First-principles data

When Mn₃B₂(101) surface in #127 (3.8 Å slab) is calculated with PBEsol (remark: doubtful), the average nearest-neighbor distance is 1.971 Å, the film thickness (nucleus to nucleus) is 3.231 Å and the shortest interatomic distance is 1.765 Å.
When AlPtLa(001) surface in #62 (11.7 Å slab) is calculated with PBEsol, the specific surface energy is 1.40 J/m^2.
We ran LDA on SnRh₅(010) surface in #65 (17.4 Å slab) and found that its density of states N(E) averaged over approximately EF ± 0.2 eV is 1.287 states/eV per atom.
We ran PBEsol on Y on the Ca site in okayamalite (Ca₂B₂SiO₇) (1 of 8 replaced) (remark: doubtful: the cell isn't fully relaxed) and found that its total spin moment per cell is 0.939 Bohr magnetons and its largest local spin magnetic moment μ_spin is 0.177 Bohr magnetons.
When ZnGeO3 in Pnma is calculated with HSEsol, the computed E_gap is 3.95 eV.
We ran r2SCAN on Ir₄LaGe₆(001) surface in #121 (4.5 Å slab) and found that its computed E_gap is 0.00 eV.
We ran HSE06 on InPd₂(001) surface in #62 (16.5 Å slab) and found that its computed E_gap is 0.00 eV.
When Al₄InAg₃La₂ in #115 is calculated with HSE06, the density of states N(E) averaged over approximately EF ± 0.4 eV is 0.370 states/eV per atom.
We ran HSE06 on Al₃NiSc₃Si₂(10-10) surface in #189 (17.0 Å slab) and found that its computed E_gap is 0.00 eV.
When WTaN₂(110) surface in #36 (4.1 Å slab) is calculated with HISS, the WF is 3.24 eV.
When Si on the Al site in AlFe₂Ta in #123 (1 of 8 replaced) is calculated with PBEsol (remark: doubtful), the total spin moment per cell is 0.215 Bohr magnetons and the largest local spin magnetic moment μ_spin is 0.017 Bohr magnetons.
When Ga₃In₂PSb₄(11-20) surface in #160 (6.5 Å slab) is calculated with HSE06, the computed E_gap is 0.73 eV.
We ran TM on Y₂Si₂O₇ in #96 and found that its computed E_gap is 5.16 eV.
We ran HSE06 on Ba on the Cs site in CoCs₂S₂F in #164 (1 of 8 replaced) (remark: doubtful) and found that its computed maximum bandgap in the neighbourhood of the Fermi energy is 1.972 eV.
We ran HISS on InAg₂BaSe₄(100) surface in #121 (10.8 Å slab) and found that its WF is 6.27 eV.
When a neutral S vacancy (site 4 of 5) in CdZn5S5Se in Cm (36-atom cell) is calculated with ωB97X, the computed maximum bandgap in the neighbourhood of the Fermi energy is 6.656 eV and the computed energy gap between occupied and unoccupied states is 6.656 eV.
When Mo substituting for Cr in La2Cr2C3 in C2/m (1 in 8) is calculated with r²SCAN+rVV10, the energy of substitution is -0.04 eV.
When ZrSc₂O in #65 is calculated with MACE-MPA-0 (machine-learned potential), the bulk modulus is 113 GPa.
We ran PBEsol on Hg on the Au site in Zn₄AuPd₃ in #123 (1 of 4 replaced) and found that its energy of substitution is 0.62 eV.
When InCuHf₂(100) surface in #139 (8.8 Å slab) is calculated with r2SCAN, the density of states N(E) averaged over approximately EF ± 0.2 eV is 0.811 states/eV per atom.
When a (10-11) film of Ti2Ta (about 9 Å thick) is calculated with PBEsol, the density of states N(E) averaged over approximately EF ± 0.2 eV is 1.847 states/eV per atom.
We ran r²SCAN+rVV10 on InAgZr₂ in #123 and found that its enthalpy of formation is -0.25 eV atom⁻¹.
When a neutral O vacancy (10-fold site) in CaPuO4 in R-3m (24-atom cell) is calculated with HSE06, the total spin moment per cell is 10 Bohr magnetons and the largest local spin magnetic moment μ_spin is 2.682 Bohr magnetons.
We ran optB86b-vdW on Ir₄Zn₄Cr in #8 and found that its computed E_gap is 0.00 eV.
We ran PBEsol on NbAlO₄ in #15 and found that its enthalpy of formation is -2.84 eV atom⁻¹.
We ran PBEsol on neutral antisite Au on the Sn sublattice in SnCuAu₂Te₄ in #121 (32-atom supercell) and found that its average outward movement of the atoms coordinating the defect site is -0.144 Å and its max. displacement of host atoms is 0.154 Å.
We ran SG4 on the (110) surface of CaAuAgIn in F-43m (9.8 Å film) and found that its specific surface energy is 0.77 J/m^2.
We ran MACE-MPA-0 (machine-learned potential) on Cr₄Nb₃TaB₈ in #8 and found that its enthalpy of formation is -0.57 eV atom⁻¹.
When Ga substituting for Mg in MgTe in F-43m (1 in 16) is calculated with GW (G₀W₀@r²SCAN), the computed maximum bandgap in the neighbourhood of the Fermi energy is 1.949 eV and the computed energy gap between occupied and unoccupied states is 0.874 eV. When undoped MgTe (F-43m) is measured, the band gap is 3.6 eV.
When V₃PO₇(11-20) surface in #160 (12.0 Å slab) is calculated with PBEsol, the largest local spin magnetic moment μ_spin is 1.727 Bohr magnetons.
When a sheet of SnSSe is calculated with HISS, the computed maximum bandgap in the neighbourhood of the Fermi energy is 2.196 eV and the computed energy gap between occupied and unoccupied states is 2.196 eV.
We ran r2SCAN on Pt₅Mn in #65 and found that its density of states N(E) averaged over approximately EF ± 0.2 eV is 0.782 states/eV per atom, its spin polarization near the Fermi level is 20.54 % and its largest local spin magnetic moment μ_spin is 4.032 Bohr magnetons.